DFT results

compound & symmetry & system & functional & remark & result & experiment \\
\hline
CeNiPb & P63/mmc & - & hybrid DFT (HSE06) & - & computed lowest direct band-gap energy E$_{dir}$ 0.414 eV & - \\
F$_{4}$MnZn & Pnc2, orthorhombic & - & PBEsol+U & not the ground state & largest single-site spin moment (m$_{max}$) 4.692 Bohr magnetons & - \\
C$_{5}$H$_{8}$N$_{4}$O$_{4}$ & Cc, monoclinic & at 6 GPa & DFT (LDA) & - & computed lowest direct band-gap energy E$_{dir}$ 2.892 eV & - \\
Ge$_{3}$La$_{4}$Se$_{3}$Y$_{2}$ & C2/m, monoclinic & - & PET-OMAD-S (machine-learned potential) & - & formation energy per atom -1.37 eV/atom & - \\
calcium thioaluminate & I422, tetragonal & +0.8% [100] uniaxial strain & hybrid DFT (HSE06) & - & computed band gap 4.56 eV & unstrained CaAl2S4 (Fddd): band gap 4.83 eV (single crystal, 13 K, optical absorption) \\
Ge3SiC4 & P-6m2 & +1% uniaxial strain along [11-20] & GFN1-xTB (tight binding) & doubtful: it relaxed to a cell whose proportions differ from the given one's by over 8% & computed lowest direct band-gap energy E$_{dir}$ 1.908 eV & - \\
BiGaTe$_{3}$ & R3m, rhombohedral & - & DFT (r2SCAN) & - & near-Fermi-level density of states (DOS, window half-width ≈ 0.2 eV) 0.621 states/eV per atom & - \\
Pt$_{8}$TaZr & Cmmm, orthorhombic & lattice fixed to that of ZrTaAu$_{8}$ & hybrid DFT (HSE06) & - & computed band gap 0.00 eV & - \\
post-perovskite ferric oxide & Cmcm, orthorhombic & biaxially strained by +2.4% in the (010) plane, cell otherwise fixed & PBEsol+DMFT & - & largest local d moment surviving at long times in the paramagnet 4.763 Bohr magnetons; highest instantaneous on-site magnetic moment of the d electrons 4.785 Bohr magnetons & - \\
CrS$_{2}$Sn & R$\bar{3}$m, rhombohedral & parallel spins & hybrid DFT (HSE06) & - & computed band gap 0.00 eV & - \\
NbSeS & P-3m1 & P-3m1 order with 38% unlike pairs & DFT (LDA) & doubtful: it includes the strain energy of another functional's geometry & formation energy per atom -1.08 eV/atom & - \\
ClPrS & P4/nmm, tetragonal & - & DFT-PBEsol & - & formation energy per atom -2.11 eV/atom & - \\